First-principles data

Q: What does DFT-r2SCAN give for the tetragonal LaTiPt2Zn(100) surface (space group I-4m2) (4.0-Å-thick slab)?
A: The calculated bandgap energy is 0.0 eV.

Q: What does DFT-r2SCAN give for monoclinic ordered Mo2As2.5P0.5 (space group Cm)?
A: The formation enthalpy is -0.3 eV atom⁻¹.

Q: What does DFT-r2SCAN give for the Nb_Hf defect in monoclinic hafnium disilicide (space group C2/c) (1 in every 10 substituted)?
A: The lattice constant a is 3.646 Å, the unit cell dimension b is 14.53 Å, the cell length c is 3.636 Å, the average distance from the dopant site to its 10 nearest neighbors is 2.752 Å and the volume change per atom is -0.836 %.

Q: What does DFT-r2SCAN give for cubic calcium hexafluorotitanate (space group Fm-3m)?
A: The V/N is 17 Å³ per atom.
Experiment gives CaTiF6 (R-3m) a volume of 16.99 Å³/atom (diffraction).